Ta2Ni3Al [#194] by hybrid DFT (HSE06) -> mean density of states in a window of roughly ±0.4 eV centred on EF 0.782 states/eV per atom
InAl3N2P2 [P3m1], (11-20) surface, 5.3 Å film by hybrid DFT (HSE06) -> ionization potential 5.61 eV
L12 Ni3Sn [Pm-3m], Ge substituting for Sn, 1 in 8 by DFT (PBEsol) -> mean density of states in a window of roughly ±0.4 eV centred on EF 0.842 states/eV per atom
AuAg4(110) surface [#139], 8.1 Å slab by MS0 -> workfunction 4.29 eV
RhBiS2 [R-3m], Se substituting for S, 1 in 14 by DFT (r2SCAN) -> unit-cell parameter a 3.546 Å, lattice parameter c 24.28 Å, average of the 3 shortest interatomic distances from the doping site 2.457 Å, lattice volume change on a per-atom basis 0.862 %
CuAgAl2S2Te2 [#1] by DFT (r2SCAN) -> vt (polycrystal) 2.310 km s⁻¹, ΘD (elastic) 267.3 K
Sb3AsTe3 [#12], neutral antimony on the arsenic site, 42 atoms per supercell by r2SCAN+D3(BJ) -> mean outward displacement of first-shell atoms from the defect site 0.118 Å, largest atomic shift in the host crystal 0.123 Å
Ti3Nb2C4(001) surface [#12], 19.6 Å slab by HISS -> calculated VBM–CBM gap 0.00 eV
Ta2Si [#140], bismuth dopant on a silicon site, sublattice concentration 1/8 by DFT (PBEsol) -> energy of substitution 4.91 eV
Mo2AlC [R3m] by MACE-MPA-0 (machine-learned potential) -> compression modulus 188 GPa
AgPbI3 [#36], ultrathin sheet, 1 layer thick by rev-vdW-DF2 -> electron effective mass 0.43 m_e
ZrCuGaSe3 [#63] by DFT (r2SCAN) -> heat of formation -0.89 eV atom⁻¹
Mg2C(111) surface [#225], 15.7 Å slab by hybrid DFT (HSE06) -> calculated VBM–CBM gap 1.45 eV
Zn2PAs3 [#36] by DFT (PBEsol) -> volume 21.4 A^3/atom
Ga3SiCP3 [Pm] by DFT (r2SCAN) -> vt (polycrystal) 4.227 km s⁻¹, ΘD (elastic) 538.7 K
ScOsGe(10-10) surface [#189], 12.0 Å slab by SevenNet-l3i5 (machine-learned potential) -> E_surf 1.49 J m⁻²
Pt5Se7Te3 [#8] by mBEEF (remark: doubtful: it includes the strain energy of another functional's geometry) -> heat of formation -0.38 eV atom⁻¹
Pb2Sn2S2TeSe [#12] by N12 (remark: doubtful: the cells may differ in a second way, such as a distortion that only some of them made, so their differences needn't come from the stated change) -> volume 28.2 A^3/atom
Nb2Se3 [#156] by HSE06+D3(BJ) -> calculated VBM–CBM gap 0.00 eV; vs experiment: Nb2Se3 (P21/m): band gap 0 eV (a metal, no gap)
HfSnO4 [Pmmm], Bi substituting for Hf (site 2 of 2), 1 in 4 by DFT (PBEsol) -> energy of substitution 8.21 eV
Ti6Co5Cu(001) surface [#71], 18.8 Å slab by DFT (PBEsol) -> mean density of states in a window of roughly ±0.2 eV centred on EF 0.988 states/eV per atom, degree of spin polarisation around EF 15.33 %, largest atomic spin magnetic moment 0.771 μ_B
Sc2Zn2Sn, (100)-oriented slab, about 10 Å thick, orientation given in the ordered crystal's axes, with hafnium in place of the outermost scandium by DFT (r2SCAN) -> calculated VBM–CBM gap 0.00 eV
CdAs4 [#14] by DFT (r2SCAN) -> unit-cell parameter a 5.497 Å, cell length b 5.552 Å, lattice parameter c 8.135 Å, ρ 5.570 g/cm^3, nearest-neighbor distance averaged over all atoms 2.500 Å, interaxial angle β in the conventional cell 98.18 deg
CaSn2Te3(010) surface [#71], 9.4 Å slab by hybrid DFT (HSE06) -> calculated VBM–CBM gap 0.98 eV